Computed values

MoMgN<sub>2</sub> (P6<sub>3</sub>mc, hexagonal) by vdW-DF3-opt1 => V/N 10.8 Å3/atom [expt.: MoMgN2 (P63/mmc): volume 9.68 Å³/atom (298 K, diffraction)]
As<sub>2</sub>SSe<sub>2</sub> (C2/m, monoclinic), under 0.5 GPa by PET-OMat-S+D3(BJ) (machine-learned potential) => V/N 22.1 Å3/atom
Cs2ZnCl3F2 (Amm2), +0.5% uniaxial strain along [010] by DFT (PBEsol) => V/N 26.2 Å3/atom
BaLa2Pt (R-3m) by HSE06 hybrid DFT => V/N 43.0 Å3/atom
ordered Mo<sub>3</sub>Sn<sub>0.5</sub>Si<sub>0.5</sub> (P4/mmm, tetragonal) by HSE06 hybrid DFT => V/N 15.5 Å3/atom
AgCoLa<sub>2</sub> (R-3m, rhombohedral) by r2SCAN meta-GGA => V/N 27.0 Å3/atom
CdTl<sub>2</sub>CaF<sub>6</sub> (P4/mmm, tetragonal), under 3 GPa by DFT (PBEsol) => V/N 16.5 Å3/atom
Zn<sub>2</sub>NiSc<sub>3</sub> (P-3m1, trigonal) by vdW-DF2 => V/N 18.6 Å3/atom